First-principles data

crystal; symmetry; case; functional; remark; result; experiment
ScAlO3; R3c; -; PBE0; -; "calculated largest spacing between adjacent energy levels near the Fermi level 7.430 eV; calculated HOMO-LUMO gap 7.430 eV"; -
ordered AlAs0.5Sb0.5 (11-20) surface; #160; 8.5 Å film; hybrid DFT (HSE06); -; calculated energy gap 1.54 eV; -
Ag1 Au1 Mg2; #123; -; PBE+D4; -; density of electronic states g(E) within roughly 0.4 eV on either side of the Fermi level 0.275 states/eV per atom; -
Ag1 Na3 O12 Sb2 Ta2; #146; -; DFT-PBE; -; conduction-band effective mass 0.47 m_e; -
As3 Br1 Ca6 Cl2; #157; -; MS2; -; Ca2AsCl–Ca2AsBr mixing energy (P3m1 endmembers as reference) 2.064 meV atom⁻¹; -
triclinic potassium iodate; -; silicon atom occupying an iodine lattice site (site 4 of 4), 12.5% Si; DFT-PBE; -; "a-axis length 7.761 angstrom; b 7.745 angstrom; length of lattice vector c 7.760 angstrom; average nearest-neighbor distance at the 3-coordinate dopant site 1.584 angstrom; ΔV_atom/V_atom -0.009 %"; -
O4 Si1 Zr1; #119; under -3.6% of biaxial strain in the (001) plane (on the ordered crystal's own axes); DFT-PBE; -; "calculated largest spacing between adjacent energy levels near the Fermi level 3.308 eV; calculated HOMO-LUMO gap 3.308 eV"; unstrained O4 Si1 Zr1 (I41/amd): band gap 7.1 eV (estimate from synchrotron-excited luminescence spectra)
Al1 As1 P1 Tl1 (010) surface; #6; 10.4 Å film; DFT-PBE; -; "mean nearest-neighbor separation 2.460 angstrom; height difference between the highest and lowest nuclei in the film 8.857 angstrom; minimum interatomic distance 2.334 angstrom"; -
Nb1 O7 Sc1 Y2; #8; -; MACE-MPA-0 (machine-learned potential); -; formation energy -3.42 eV/atom; -
S1 Se1 W1; #187; neutral antisite tungsten on the selenium sublattice, 24-atom cell, from the pure elements; DFT (LDA); doubtful: it includes the strain energy of another functional's geometry; formation enthalpy 5.95 eV; -
SnGeS2Se2; Cm; sheet, 1 layer; PBE+D3(BJ); -; "mean nearest-neighbor separation 2.525 angstrom; geometric thickness (center to center of the outermost atoms) 3.209 angstrom; a-axis length 3.640 angstrom; b 12.54 angstrom"; -
α-germanium telluride (11-20) surface; #160; 8.3 Å film; revPBE+SOC; -; electron affinity 3.90 eV; GeTe (R3m): electron affinity 4.2 eV (2e+20 carriers per cm³, from Al-Al2O3-GeTe junction, tunnelling)